DFT results

According to HISS, the (11-20) face of GeSe3Sn2 [P3m1, no. 156] (film 6.2 angstroms in thickness) has a calculated smallest direct gap of 1.490 eV.

According to r2SCAN+SOC, the (110) face of La2Sr [I4/mmm, no. 139] (film 7.9 angstroms in thickness) has a density of states within about 0.2 eV of the Fermi level of 1.460 states/eV per atom.

At the HSE06 level, a neutral Na vacancy (7-fold site) in Na2PtTe2 [Cmc21] (30-atom cell) shows a calculated widest gap near the Fermi level of 1.302 eV and a calculated gap between filled and empty levels of 0.000 eV.

According to r2SCAN, substitutional Ga on the Ge site (site 7 of 7) in ordered Ge3.5Si2.5C [R3m, no. 160] (on 1 of 21 sublattice sites) has a density of states within about 0.4 eV of the Fermi level of 0.089 states/eV per atom.

According to HSEsol, a neutral Se vacancy (next to 2 Cu and 2 Pd) in PdCu2Se4 [Imma] (28-atom cell) has a density of states within about 0.4 eV of the Fermi level of 0.415 states/eV per atom.

According to HSE06, the (001) face of Ge3Sc [Cmcm, no. 63] (film 3.8 angstroms in thickness) has a calculated band gap of 0.0 eV.

According to PBEsol, substitutional Re on the Sn site (6-fold site) in Pt2Sn3 [P63/mmc, no. 194] (dopant: Re, 4.17%) has a lattice constant a of 4.347 Å, a lattice constant c of 12.91 Å, a mean distance from the doped site to its 6 nearest neighbours of 2.780 Å and a change in volume per atom of -1.092 %.

At the HSE06 level, MnFeNiGa [F-43m] shows a net moment of 1.8 μB per atom. In experiments on it, the saturation moment per atom is 0.8625 μB (5 K, SQUID magnetometry).

At the PBEsol level, Ti2Pt [I4/mmm] shows a volume of 16 Å³ per atom.

According to LDA, substitutional Te on the Se site in Ag2CdSe4Sn [I-42m, no. 121] (on 1 of 20 sublattice sites) has a calculated gap between filled and empty levels of 0.036 eV.

At the r2SCAN level, the (11-20) face of BiMg2N [R-3m, no. 166] (film 9.9 angstroms in thickness) shows a work function of 4.1 eV.

At the SevenNet-l3i5 (machine-learned potential) level, a neutral vacancy on the Ba sublattice in Al2BaPt [R3m, no. 160] (pure-element reservoirs, 32-atom supercell) shows a defect formation energy of 1.9 eV.